Simulation summary

InSe (indium monoselenide), sheet by PBE -> harmonic mean of the directional hole effective masses 0.669 m₀, average in-plane Young's modulus Y_2D 22.78 N/m
Pt₃NiSi₄ (Pm), -1.5% biaxial strain in the (001) plane by MACE-MPA-0 (machine-learned potential) -> strain energy per atom 5.156 meV per atom, average in-plane stress (tensile positive) -3.880 GPa
Ba₃ZrTi₂O₉ (Amm2), +2% biaxial strain in the (001) plane, other dimensions held by r²SCAN (remark: doubtful) -> harmonic mean of the directional hole effective masses 1.523 m₀
LiNbS₂ (P6̄m2), -0.5% biaxial strain in the (0001) plane by PBEsol -> cell parameter a 3.270 Å, unit cell dimension c 26.76 Å, calculated density 4.394 g/cm3, average nearest-neighbor distance ⟨d_NN⟩ 2.461 Å, min. Nb–1NN distance 2.463 Å, maximum first-shell bond length around niobium 2.528 Å
ThCd₂ (P6/mmm) by PBEsol -> lowest optical phonon frequency at Γ (imaginary shown as negative) 68.77 cm^-1
CuPt-ordered InGaSb₂, at 4 GPa by PBEsol -> volumetric strain -7.034 %
WGeSi₂O₈ (Pm) by CHGNet 0.3.0 (machine-learned potential) -> volume per atom 9.4 A^3/atom
Cs₂TlBiI₆ (Fm3̄m) by HSE06@PBE -> calculated bandgap 1.78 eV
spinel-type HgAl₂Se₄ by PET-OMAD-S (machine-learned potential) (remark: without LO-TO splitting) -> highest phonon wavenumber at q = 0 (without LO–TO splitting) 379 cm^-1
WMoS₄ (P6̄m2), -2.4% uniaxial strain along [11-20] by r²SCAN+rVV10 -> calculated minimum direct energy gap 1.799 eV; vs experimental value: unstrained Mo0.5W0.5S2 (alloy, P63/mmc): smallest direct gap 1.86 eV (300 K, A exciton transition energy, exciton binding not added)
MgPb₂S₂Se (P3m1), on the lattice of MgCd2S2Se by PBEsol -> average nearest-neighbor distance ⟨d_NN⟩ 2.537 Å, avg. NN distance at the Pb site (4 neighbors) 2.694 Å
HfWN₂ (P6̄m2), +2.4% uniaxial strain along [0001] by PBEsol -> average transverse strain -0.469 %
Pt10GaAlP2 (Pmmm), -1.5% uniaxial strain along [100] by WC -> density of states within about 0.4 eV of the Fermi energy 0.204 states/eV per atom
Li₂TaNbO₆ (R3̄), -0.75% uniaxial strain along [0001] by SevenNet-l3i5 (machine-learned potential) -> strain energy per atom 0.349 meV per atom, uniaxial tensile stress (negative in compression) -1.347 GPa
CdGeI₆, sheet, -0.8% biaxial strain in its plane by PBEsol -> electron affinity 5.66 eV
Li₂ZnTiH₈ (P1̄), +3% uniaxial strain along [001] by PW91 -> calculated minimum direct energy gap 1.263 eV
TiIr₂NiSi₄ (Pm), +2.25% shear strain between [100] and [010] by PBE -> average nearest-neighbor distance ⟨d_NN⟩ 2.354 Å, min. Ir–1NN distance 2.321 Å, maximum first-shell bond length around iridium 2.725 Å
ErCoAuB₂ (I4̄m2), on the lattice of ErCoCuB2 by PBEsol -> average nearest-neighbor distance ⟨d_NN⟩ 2.102 Å, avg. NN distance at the Au site (4 neighbors) 2.216 Å
Pt₃PdGe₂Si₂ (Pm) by r²SCAN -> density of states within about 0.2 eV of the Fermi energy 0.236 states/eV per atom
WCrSi₄ (Cmmm) by LDA -> cell parameter a 4.429 Å, lattice parameter b 7.641 Å, unit cell dimension c 4.419 Å, calculated density 7.732 g/cm3, average nearest-neighbor distance ⟨d_NN⟩ 2.520 Å, min. Si–1NN distance 2.478 Å
In₅GaP₆ (Pm), -4.5% uniaxial strain along [010] by r²SCAN -> calculated minimum direct energy gap 1.026 eV
CdTiO3 (R-3c) by mBJ -> calculated minimum direct energy gap 3.167 eV; vs experimental value: CdTiO3 (Pnma): band gap 2.8 eV (powder, diffuse reflectance)
MgPbSn₂O₆ (R3) by PBE -> electron band mass 0.69 m₀
rhombohedral bismuth ferrite, -1% uniaxial strain along [0001] by PBEsol -> net magnetic moment μ 0.00 μB/atom; vs experimental value: BiFeO3 (perovskite): saturation moment per atom 0.01 μB (in a saturating field, 5 K, weak ferromagnetism of canted antiferromagnet, epitaxial film, SQUID magnetometry)
Pd₂MnNiO₄ (P2/m) by SevenNet-0 (machine-learned potential) -> volume per atom 12.0 A^3/atom
wurtzite AlAs (P63mc) by GFN1-xTB (tight binding) -> elastic constant C44 22.05 GPa, polycrystalline Poisson's ratio ν (Hill average) 0.321, calculated Vickers hardness (empirical relation) 4.141 GPa, speed of sound (longitudinal, polycrystalline) 5.158 km s⁻¹, transverse sound velocity v_t of the polycrystalline aggregate 2.651 km s⁻¹, θ_D^el 317.0 K; vs experimental value: AlAs (F-43m): Poisson's ratio 0.27, longitudinal speed of sound 5.7 km/s (approximate, derived from GaAs/AlAs superlattice line frequencies with elastic model, along growth axis, Raman folded acoustic phonons); AlAs (cubic, F-43m): Debye temperature 417 K (300 K); AlAs (sphalerite, F-43m): microindentation hardness 5 GPa (50 g load)
TiSi3C4 (P3m1) by MACE-MPA-0 (machine-learned potential) -> lowest optical phonon frequency at Γ (imaginary shown as negative) 118.7 cm^-1
Fe₂PtNi (P4/mmm) by r²SCAN -> density of states within about 0.2 eV of the Fermi energy 0.585 states/eV per atom, mean magnitude of the group velocity on the Fermi surface 4.778 10⁵ m/s, spin polarization P close to the Fermi level -52.43 %, largest single-site spin moment (m_max) 3.203 Bohr magnetons
Pt₂SSe₃ (P2/m), -4.5% uniaxial strain along [010], other dimensions held by optB88-vdW (remark: doubtful: the average over energy may be far from the value at the Fermi level itself, and can even change the other way) -> density of states within about 0.4 eV of the Fermi energy 0.238 states/eV per atom
LiAgCl2 (Pmn21) by PBEsol -> ΔH_f -1.13 eV atom⁻¹
SiO₂ (silica) (Cc), -3.6% uniaxial strain along [010] by rev-vdW-DF2 -> calculated bandgap 5.52 eV; vs experimental value: unstrained SiO2 (amorphous, fused silica): band gap 9.0 eV (298 K)
chalcopyrite cadmium silicon arsenide, +4.5% biaxial strain in the (001) plane by PBE -> lattice strain Δd/d_0 of the (001) planes -5.740 %